{"formula": "CdI2-type tin(IV) selenide", "case": "under uniaxial strain of -3% in the [1-100] direction", "xc": "GW (G0W0@PBE)", "theoretical direct band gap [eV]": 1.609, "measured": "unstrained SnSe2 (CdI2 type, P-3m1): smallest direct gap = 1.97 eV (single crystal, 77 K, allowed direct transitions, optical absorption edge)"}
{"formula": "ZrPtS4", "sg": "P2/m", "case": "under uniaxial strain of +2% in the [001] direction", "xc": "PBE+D3(BJ)", "theoretical direct band gap [eV]": 0.817}
{"formula": "CdZnTe2", "sg": "P3m1", "case": "-3% uniaxial strain along [11-20]", "xc": "HSE06@PBE", "theoretical direct band gap [eV]": 1.251}
{"formula": "wolframite-type ScTaO4", "sg": "P2/c", "xc": "GW (G0W0@PBE)", "theoretical direct band gap [eV]": 5.710}
{"formula": "AlB5N6", "sg": "R32", "case": "+1.6% uniaxial strain along [11-20], other dimensions held", "xc": "PBE+D3(BJ)", "theoretical direct band gap [eV]": 3.713}
{"formula": "BaMgTe2O7", "sg": "Ama2", "xc": "GGA-PBEsol", "theoretical direct band gap [eV]": 2.091}
{"formula": "Mg2HfSiO6", "sg": "R3", "xc": "HSE03", "theoretical direct band gap [eV]": 6.518}
{"formula": "In3GaTe2Se2", "sg": "C2", "xc": "HSE", "theoretical direct band gap [eV]": 0.721}
{"formula": "anti-K2NiF4-type Sr4P2O", "xc": "mBJ", "theoretical direct band gap [eV]": 2.027}
{"formula": "Li2TaNbO6", "sg": "Fm-3m", "xc": "WC", "theoretical direct band gap [eV]": 1.977}
{"formula": "MoO3-II", "sg": "P21/m", "xc": "HSE06@PBE", "theoretical direct band gap [eV]": 4.282, "measured": "MoO3 (orthorhombic alpha-MoO3, Pnma): smallest direct gap = 3.2 eV (nanostructure, diffuse reflectance spectroscopy)"}
{"formula": "YLuSi2O7", "sg": "C2", "case": "under uniaxial strain of +0.8% in the [001] direction", "xc": "GGA-PBE", "theoretical direct band gap [eV]": 4.887}
{"formula": "marcasite-type ruthenium diphosphide", "sg": "Pnnm", "case": "+1.5% (100) biaxial strain", "xc": "HSE06@PBE", "theoretical direct band gap [eV]": 1.705}
{"formula": "ordered W0.5Mo0.5O3", "case": "two-dimensional crystal, under an in-plane biaxial strain of +2.4%", "xc": "HSE06@PBE", "theoretical direct band gap [eV]": 4.450}
{"formula": "In3GaAl3P7", "sg": "R3m", "xc": "SCAN", "theoretical direct band gap [eV]": 1.287}
{"formula": "CdSn3O4", "sg": "Cm", "xc": "GW (G0W0@PBE)", "theoretical direct band gap [eV]": 1.263}